Simulation summary

When LaScSe3 (lanthanum scandium selenide) in Pnma, orthorhombic is calculated with r²SCAN+rVV10, the V/N is 25.6 Å³/atom.
We ran DFT-r2SCAN on Zr3C2Te in P6_3/mmc, hexagonal and found that its V/N is 16.4 Å³/atom.
We ran DFT-r2SCAN on Li13Zn11N12 (lithium zinc nitride) in P1, triclinic and found that its V/N is 9.6 Å³/atom.
When TiTa6CrP8 (titanium tantalum chromium phosphide) in Cmm2, orthorhombic is calculated with DFT-PBEsol, the V/N is 14.9 Å³/atom.
When RbTa22Nb4S4 in P4/mmm is calculated with DFT-r2SCAN, the V/N is 19.1 Å³/atom.
We ran r²SCAN+rVV10 on Ba2CaCu2Si2 (barium calcium copper silicide) in Immm, orthorhombic and found that its V/N is 26.6 Å³/atom.
When HfSnO4 (hafnium tin oxide) in P2/c, monoclinic is calculated with DFT-HSE06, the V/N is 12.1 Å³/atom.
When alpha-cristobalite silica in P4_12_12, tetragonal is calculated with r²SCAN+rVV10, the V/N is 13.5 Å³/atom. When it is measured, the volume is 14.27 Å³/atom (diffraction).
We ran DFT-r2SCAN on Cu3Cd2Zn2GaAl2Te8Se2 in C2 and found that its V/N is 27.9 Å³/atom.
We ran r²SCAN+rVV10 on Hg4CdTe5 (mercury cadmium telluride) in P2_1, monoclinic and found that its V/N is 38.5 Å³/atom.
We ran r²SCAN+rVV10 on ReN2H in P6_3mc, hexagonal and found that its V/N is 8.8 Å³/atom.
When calcium ferrate(VI) in I4_1/amd, tetragonal is calculated with r²SCAN+U, the V/N is 13.6 Å³/atom.
When IrPd12Pt3Sb16 (iridium palladium platinum antimonide) in P-3m1, trigonal is calculated with DFT-r2SCAN, the V/N is 20.6 Å³/atom.
We ran DFT-r2SCAN on Li2MgSiTe3Se in Pc, monoclinic and found that its V/N is 29.1 Å³/atom.
When K8Ag8Mg8HfSn7O32 in P1, triclinic is calculated with r²SCAN+rVV10, the V/N is 13.3 Å³/atom.
When CaMgTe2 (calcium magnesium telluride) in R-3m, rhombohedral is calculated with r²SCAN+rVV10, the V/N is 28.9 Å³/atom.
When intermetallic CuAg5 in P4/mmm, tetragonal is calculated with DFT-r2SCAN, the V/N is 16.3 Å³/atom.
When rubidium calcium tantalate in P2_1/c, monoclinic is calculated with DFT-r2SCAN, the V/N is 14.0 Å³/atom. In experiments on RbCa2Ta3O10 (P4/mmm), the volume is 13.99 Å³/atom (diffraction).
When sodium lanthanum titanate in R32, rhombohedral is calculated with DFT-HSE06, the V/N is 11.4 Å³/atom.
We ran DFT-r2SCAN on Nd2CdTe4 (neodymium cadmium telluride) in Fd-3m, cubic and found that its V/N is 38.0 Å³/atom.
We ran DFT-r2SCAN on CsK7Si8 (cesium potassium silicide) in Pa-3, cubic and found that its V/N is 34.4 Å³/atom.
We ran r²SCAN+rVV10 on Ba3Cd2As2S2 in R-3m, rhombohedral and found that its V/N is 29.6 Å³/atom.
When InTe3 (indium telluride) in Cmcm, orthorhombic is calculated with r²SCAN+rVV10, the V/N is 30.7 Å³/atom.
When Rb4PbSnGe2 in I-4 is calculated with r²SCAN+rVV10, the V/N is 37.5 Å³/atom.